Formula & Space group & Case & Method & Result & measured \\
\hline
La3Y3ScSe8 & R-3m & neutral Y vacancy, 30-atom cell & r2SCAN+SOC & electronic density of states near the Fermi level (within about 0.4 eV) 0.425 states/eV per atom & - \\
tetragonal Zn$_{4}$Rh$_{3}$Mn & P4/mmm & neutral Mn vacancy, 32-site supercell & PBEsol & electronic density of states near the Fermi level (within about 0.4 eV) 0.607 states/eV per atom; degree of spin polarisation around E$_{F}$ -10.30 %; net spin magnetization integrated over the cell 10.34 μ_B; maximum local spin moment 3.302 μ_B & - \\
tetragonal Al$_{8}$Mn$_{4}$Ca & I4/mmm & Ni-on-Mn substitution, dopant: Ni, 25% & HISS & electronic density of states near the Fermi level (within about 0.4 eV) 0.285 states/eV per atom; degree of spin polarisation around E$_{F}$ -31.06 %; net spin magnetization integrated over the cell 11.51 μ_B; maximum local spin moment 4.079 μ_B & - \\
D03 GaFe$_{3}$ & Fm$\bar{3}$m & - & r2SCAN+rVV10 & electronic density of states near the Fermi level (within about 0.4 eV) 0.745 states/eV per atom; degree of spin polarisation around E$_{F}$ -55.19 %; maximum local spin moment 2.688 μ_B & ordered moment = 2.5 μB (for Fe) \\
rhombohedral YMg$_{5}$ & R32 & neutral Mg-on-Y antisite, 24-site supercell & r2SCAN & electronic density of states near the Fermi level (within about 0.4 eV) 0.550 states/eV per atom & - \\
Ru4Ir5Co3 & P3m1 & Cu substituting for Ru (site 1 of 4), 8.33% Cu & PBEsol & electronic density of states near the Fermi level (within about 0.4 eV) 1.086 states/eV per atom; degree of spin polarisation around E$_{F}$ -0.97 %; net spin magnetization integrated over the cell 12.38 μ_B; maximum local spin moment 1.423 μ_B & - \\
monoclinic Co$_{2}$WTiSi$_{4}$ & P2/m & - & EV93 & electronic density of states near the Fermi level (within about 0.4 eV) 0.608 states/eV per atom; maximum local spin moment 0.001 μ_B & - \\
CaNi4Ge6 & I-42m & - & TM & electronic density of states near the Fermi level (within about 0.4 eV) 0.440 states/eV per atom & - \\
tetragonal WNbGeSi$_{3}$ & P4mm & neutral N in an interstitial position, 24-site supercell & PBEsol & electronic density of states near the Fermi level (within about 0.4 eV) 0.334 states/eV per atom & - \\
orthorhombic AlCr$_{2}$VB$_{4}$ & Pmmm & - & r2SCAN+rVV10 & electronic density of states near the Fermi level (within about 0.4 eV) 0.365 states/eV per atom & - \\
V2GaC & P63/mmc & Ta substituting for V, 6.25% Ta & TM & electronic density of states near the Fermi level (within about 0.4 eV) 0.558 states/eV per atom & - \\
trigonal W$_{13}$TaTi$_{4}$ & P3m1 & near pair & PBEsol & electronic density of states near the Fermi level (within about 0.4 eV) 0.772 states/eV per atom & - \\